According to GGA-PBE, Ag₅Cl₂PS₄ (space group #38) (biaxially strained by -1.6% in the (010) plane) has a cell volume per atom of 21.8 Å³/atom. In experiments on unstrained Ag5Cl2PS4 (Amm2), the volume is 21.53 Å³/atom (diffraction).
At the rev-vdW-DF2 level, hexagonal GeSb4Te7 (space group P-3m1) (-0.5% biaxial strain in the (0001) plane) shows a cell volume per atom of 31.5 Å³/atom.
According to GGA-PBEsol, BiKO₂ (space group #166) (fixed RbBiO₂ cell) has a hole eff. mass (directional harmonic avg.) of 2.494 mₑ, a polycrystalline shear modulus in the Voigt-Reuss-Hill approximation of 32.13 GPa, an E_VRH of 80.56 GPa, a c11 of 122.9 GPa and a c12 of 37.38 GPa.
According to GGA-PBEsol, calcite-type BFeO₃ (ε_[0001] = +1.6%, uniaxial) (remark: not the ground state) has a cell volume per atom of 9.0 Å³/atom. In the lab, unstrained BFeO3 (R-3c) shows a volume of 8.95 Å³/atom (diffraction).